Calculated properties

Measurements on BaZrO3 (Pm-3m) find a band gap of 5.0 eV (perovskite, powder, optical spectroscopy). cubic BZO in Pm3̄m was studied in DD-RSH-CAM, where its calculated DD-RSH-CAM band gap equals 5.84 eV.
In experiments on Li3PO4 (Pnma), the optical gap is 8.37 eV (single crystal, 78 K, optical absorption edge at K = 100 cm-1). β-Li3PO4 in Pmn21 was studied in DD-RSH-CAM, where its calculated DD-RSH-CAM band gap equals 10.93 eV.
Within DD-RSH-CAM, triclinic CaGe₂O₅ is found to have a calculated DD-RSH-CAM band gap of 6.35 eV.
KPN₂ in I4̄2d was studied in DD-RSH-CAM, where its calculated DD-RSH-CAM band gap equals 6.43 eV.
Tl₂SnO₃ in Pnma was studied in DD-RSH-CAM, where its calculated DD-RSH-CAM band gap equals 2.07 eV.
Within DD-RSH-CAM, KSbO₂ in C2/c is found to have a calculated DD-RSH-CAM band gap of 3.93 eV.
Within DD-RSH-CAM, CaAlO(BO₃) in Ccc2 is found to have a calculated DD-RSH-CAM band gap of 9.27 eV.
When In2Ge2O7 (C2/m) is measured, the band gap is 4.43 eV. Within DD-RSH-CAM, pyrochlore indium germanate is found to have a calculated DD-RSH-CAM band gap of 4.21 eV.
Within DD-RSH-CAM, BaC₂O₂N₄·3H₂O in P2₁/c is found to have a calculated DD-RSH-CAM band gap of 8.12 eV.
Within DD-RSH-CAM, Sr₃Ga₂O₆ in I4/mmm is found to have a calculated DD-RSH-CAM band gap of 4.34 eV.
In the lab, ZnGa2GeN4 (alloy, P63mc) shows a band gap of 3.02 eV. ZnGa2GeN4 in Pmn21 was studied in DD-RSH-CAM, where its calculated DD-RSH-CAM band gap equals 3.91 eV.
Within DD-RSH-CAM, Cu₂InAlTe₄ in I4̄ is found to have a calculated DD-RSH-CAM band gap of 2.03 eV.
Mg₂ZnS₃ in Cc was studied in DD-RSH-CAM, where its calculated DD-RSH-CAM band gap equals 5.02 eV.
Within DD-RSH-CAM, BaY₂O₄ (barium yttrium oxide) in Pnma is found to have a calculated DD-RSH-CAM band gap of 6.15 eV.
As measured, BaZn(BO3)F (P-6) has an optical gap of 5.56 eV (UV cut-off). Within DD-RSH-CAM, BaZn(BO₃)F in P6̄ is found to have a calculated DD-RSH-CAM band gap of 7.78 eV.
Within DD-RSH-CAM, MgAl₂GeN₄ in Pmn2₁ is found to have a calculated DD-RSH-CAM band gap of 5.67 eV.
ordered Mg₀.₅Cd₀.₅Te in Pmn2₁ was studied in DD-RSH-CAM, where its calculated DD-RSH-CAM band gap equals 2.89 eV.
Experimentally, SrO (Fm-3m) has a band gap of 5.77 eV. Within DD-RSH-CAM, rock-salt strontia is found to have a calculated DD-RSH-CAM band gap of 6.39 eV.
In6MoO12 in R-3 (against: water) was studied in DD-RSH-CAM, where its calculated DD-RSH-CAM band gap equals 4.52 eV.
In the lab, ZrS3 (P21/m) shows an optical gap of 2.2 eV (ZrSe3 type, optical absorption). ZrS₃ (zirconium trisulfide) in P2₁/m was studied in DD-RSH-CAM, where its calculated DD-RSH-CAM band gap equals 2.27 eV.
Si₂BP in I4̄2d was studied in DD-RSH-CAM, where its calculated DD-RSH-CAM band gap equals 0.90 eV.
In the lab, HfSiO4 (amorphous) shows a band gap of 6.0 eV. Within DD-RSH-CAM, hafnon (hafnium orthosilicate) is found to have a calculated DD-RSH-CAM band gap of 9.00 eV.
Experimentally, Bi2Se3 (R-3m) has a band gap of 0.27 eV (tetradymite, 298 K). alpha-bismuth triselenide was studied in DD-RSH-CAM, where its calculated DD-RSH-CAM band gap equals 0.80 eV.
In experiments on BeGeN2 (Pmc21), the band gap is 4.9 eV (powder, diffuse reflectance). Within DD-RSH-CAM, BeGeN₂ in Pna2₁ is found to have a calculated DD-RSH-CAM band gap of 5.75 eV.